Calculated properties

Ni3Fe (I4/mmm) was studied in DFT (PBEsol), where its electronic DOS in a window of about ±0.4 eV centered on the Fermi energy equals 0.994 states/eV per atom, its spin polarisation in the vicinity of the Fermi level equals -50.42 %, its ω_max(Γ) of the simulation cell equals 282.8 cm-1 and its highest spin moment of any atom equals 2.780 μB. In the lab, Ni3Fe (Pm-3m) shows an ordered moment of 2.97 μB (for Fe, neutron diffraction).
Al2In3P2As3 (R3m) (+0.5% biaxial strain in the (0001) plane) was studied in HSE06 hybrid DFT, where its out-of-plane strain normal to (0001) equals -0.268 %.
Sc3N2 (P-3m1) was studied in mBEEF, where its calculated bandgap equals 0.00 eV.
Within rVV10, CrV3Se8 (P-3m1) (remark: doubtful: two programs disagree under rVV10) is found to have an electronic DOS in a window of about ±0.4 eV centered on the Fermi energy of 0.685 states/eV per atom and an enthalpy of mixing ΔH_mix from the P-3m1 end members VSe2 and CrSe2 of 5.377 meV per atom.
Within r2SCAN meta-GGA, K4LiI5 (R-3m) is found to have an E_f of -1.74 eV/atom.
AgBaO2 (Cmcm) was studied in r²SCAN+D3(BJ), where its E_f equals -1.47 eV/atom.
ZrCoBi (F-43m) (-1% uniaxial strain along [110]) was studied in r2SCAN meta-GGA, where its E_strained − E_unstrained equals 1.007 meV per atom and its uniaxial stress σ (positive in tension) equals -1.643 GPa.
Within HISS, KAg3ZrSe4 (P-43m) (+0.8% uniaxial strain along [110]) is found to have a calculated Eg^dir of 3.213 eV, an E_strained − E_unstrained of 0.073 meV per atom and a uniaxial stress σ (positive in tension) of 0.096 GPa.
Si3C (C2/m) (+0.75% biaxial strain in the (001) plane) was studied in Tersoff (force field) (remark: without LO-TO splitting), where its highest phonon wavenumber at q = 0 (without LO–TO splitting) equals 1148 cm-1.
CoPdPt2Ni4Ge2Si2 (I4mm) was studied in DFT-LDA, where its mean atomic volume equals 12.3 Å^3/atom.
Cu2SnSSe2 (Cmc21) was studied in r2SCAN meta-GGA, where its theoretical density equals 5.442 g/cm3, its avg. NN distance rNN equals 2.363 Å, its a-axis lattice constant equals 11.88 Å, its unit-cell parameter b equals 6.839 Å, its unit-cell parameter c equals 6.547 Å and its average distance from the Cu site to its 4 nearest neighbors equals 2.386 Å.
AgLaF4 (P4/mmm) was studied in HSE06 hybrid DFT, where its calculated bandgap equals 4.83 eV.
Within r2SCAN meta-GGA, NiIr4Si2 (R-3m) (+4.5% biaxial strain in the (0001) plane) is found to have an out-of-plane strain normal to (0001) of -3.126 %.
Fe3Mn (Pm-3m) was studied in PET-OMAD-S (machine-learned potential), where its G_VRH equals 178.9 GPa, its modulus of elasticity (Hill average) equals 444.9 GPa, its ω_max(Γ) of the simulation cell equals 215.1 cm-1, its enthalpy of mixing ΔH_mix with respect to pure Fm-3m iron and Fm-3m manganese equals -29.29 meV per atom, its Poisson's ratio νH in the Hill approximation equals 0.243 and its aggregate compressional wave velocity VP equals 7.541 km/s.
Within r2SCAN meta-GGA, AlGa2N2P (P3m1) is found to have a lowest zone-center optical phonon frequency (negative if imaginary) of 59.73 cm-1.
Zn2Ga2O5 (R3m) (on the lattice of Cd2Ga2O5) was studied in DFT (PBEsol), where its calculated Eg^dir equals 0.540 eV.